DFT results

Calculations on HgGa4Sb4Te (R3m) (+1% uniaxial strain along [11-20]) with B3PW91 yield a computed E$_g$ of 0.62 eV.
With DFT-HSE06, we obtain for HfCuPtPd (Pmmm) a computed E$_g$ of 0.00 eV.
Calculations on InGa$_5$Sb$_6$ (P3m1) with HSE12s yield a mean atomic volume of 29.9 Å^3/atom.
With MN12-L, we obtain for ScAgSeTe (R-3m) a computed minimum vertical band gap of 1.652 eV.
Calculations on Ti$_4$NiPd (P4/mmm) with DFT-PBEsol (remark: without LO-TO splitting) yield a highest optical phonon frequency at Γ of 322 cm^-1.
With MS-PBEl, we obtain for ordered Ba$_{0.25}$Sr$_{0.75}$Sn$_{0.25}$Ge$_{0.75}$ (Pmm2) (remark: doubtful: it includes the strain energy of another functional's geometry) a ΔE$_f$ of -0.62 eV/atom.
Calculations on ordered In$_{0.25}$Ga$_{0.25}$Al$_{0.5}$Sb (I-4) with BLYP (remark: doubtful: it includes the strain energy of another functional's geometry) yield a ΔE$_f$ of -0.28 eV/atom.
Calculations on Rb$_2$HI (P4/mmm) with DFT-PBEsol (remark: doubtful: the cell and its end members may not have kept one structure) yield a mixing energy relative to RbI and RbH in the Fm-3m structure of 109.4 meV per atom.
Calculations on ordered Ge$_{0.5}$Sn$_{0.5}$SSe (Pm) with r2SCAN+rVV10 yield a mean atomic volume of 23.0 Å^3/atom.
With DFT-r2SCAN, we obtain for BiTlF$_6$ (R-3) (remark: doubtful: it relaxed to a cell whose proportions differ from the given one's by over 8%) a low-frequency dielectric constant of 10.8.
With PET-MAD-S 1.6 (machine-learned potential), we obtain for LaYSb (P4/nmm) a mean atomic volume of 31.2 Å^3/atom.
With DFT-r2SCAN, we obtain for Ba$_2$CuAu (P6$_3$/mmc) (+1.5% uniaxial strain parallel to [1-100]) a density of states N(E) averaged over approximately E$_F$ ± 0.2 eV of 0.649 states/eV per atom, a strain energy of 0.946 meV per atom and an axial stress under uniaxial loading (tensile positive) of 0.533 GPa.
With PET-OMat-S (machine-learned potential), we obtain for Al$_7$PAs$_5$Sb (R3m) a mean atomic volume of 24.0 Å^3/atom.
With CHGNet 0.3.0 (machine-learned potential), we obtain for ZnO a mean atomic volume of 12.4 Å^3/atom. When it is measured, the volume is 11.90 Å³/atom (298 K, diffraction).
Calculations on 4H-GaSe (+2% uniaxial strain parallel to [1-100]) with r2SCAN+D3(BJ) yield an a-axis length of 3.807 Å, a c of 32.04 Å, a theoretical density of 4.973 g/cc, a mean nearest-neighbor separation of 2.445 Å, a distance from selenium to the closest atom in its first coordination shell of 2.459 Å and a longest Se–neighbour distance in the first coordination sphere of 2.475 Å. Experiment gives unstrained GaSe (4-layer polytype, P63mc) a = 3.755, c = 31.99 Å (crystal structure determination). Experiment gives unstrained GaSe (hexagonal, P63/mmc) a density of 5.03 g/cm³.
With DFT-HSE06, we obtain for Au$_2$Cu$_3$In (P-6m2) a ΔE$_f$ of 0.08 eV/atom.
Calculations on ordered Mg$_{0.25}$Hg$_{0.5}$Zn$_{0.25}$Se (R3m) (+0.8% uniaxial strain parallel to [0001]) with SevenNet-0 (machine-learned potential) yield a lowest zone-center optical phonon frequency (negative if imaginary) of 22.26 cm^-1.
With DFT-r2SCAN, we obtain for Mg$_4$AuAg$_2$ (R-3m) a room-temperature resistivity of 6.6 μΩ-cm.
With DFT-PBEsol, we obtain for Lu$_2$ScS$_4$ (Cm) a polycrystalline longitudinal elastic wave velocity v$_l$ of 4.641 km/s, a S-wave velocity of the polycrystalline material of 2.805 km/s and a θ$_D$^el of 335.2 K.
With AM05, we obtain for CaNbB$_4$ (P6/mmm) a computed E$_g$ of 0.00 eV.
With DFT-PBEsol, we obtain for Zn$_2$PbSiSbP$_3$ (P1) (remark: without LO-TO splitting) a highest optical phonon frequency at Γ of 440 cm^-1.
Calculations on Sr$_3$PbSe$_4$ (P4/mmm) (-0.5% isotropic strain within the (001) plane) with DFT (LDA) yield a computed E$_g$ of 1.15 eV.
Calculations on Ba2CdTeO6 (R-3) (+3.6% biaxial strain in the (0001) plane, other dimensions held) with DFT-r2SCAN yield a computed minimum vertical band gap of 1.513 eV. Experimentally, unstrained Ba2CdTeO6 (I4/m) has a band gap of 3.3 eV (powder, diffuse reflectance).
Calculations on Li2AgAsS4 (I-42m) with DFT-HSE06 yield a computed minimum vertical band gap of 2.994 eV.
Calculations on Y2ScInN4 (Cmmm) (+2.4% biaxial strain in the (001) plane, other dimensions held) with DFT-HSE06 yield a computed minimum vertical band gap of 1.802 eV.
With DFT-r2SCAN, we obtain for CaIrO3-type MgGeO$_3$ a low-frequency dielectric constant of 20.5. Experimentally, MgGeO3 (Pbca) has a static permittivity of 6.8 (polycrystal, microwave dielectric measurement).
Calculations on Sr$_2$TlInBrCl$_5$ (P1) with vdW-DF-cx (remark: doubtful) yield an electron effective mass of 0.97 m₀.
Calculations on Sn$_3$PbS$_8$ (R-3) with DFT-r2SCAN (remark: doubtful: the cell and its end members may not have kept one structure) yield a mixing energy relative to PbS$_2$ and SnS$_2$ in the Pa-3 structure of -0.612 meV per atom.
With DFT-PBEsol, we obtain for MgCdZnO$_3$ (P2$_1$/m) a ΔE$_f$ of -1.69 eV/atom.
With DFT-r2SCAN, we obtain for TiRh$_2$Ge$_2$ (I4/mmm) (+3% isotropic strain within the (001) plane) (remark: without LO-TO splitting) a highest optical phonon frequency at Γ of 332 cm^-1.
With PET-OMat-S (machine-learned potential), we obtain for BaSiN$_2$ (I-42d) (+1.6% isotropic strain within the (110) plane) a lowest zone-center optical phonon frequency (negative if imaginary) of 79.53 cm^-1.
With DFT-PBEsol, we obtain for Ac$_2$YTl$_3$Te$_6$ (C2/m) (-1% isotropic strain within the (010) plane) (remark: without LO-TO splitting) a highest optical phonon frequency at Γ of 142 cm^-1.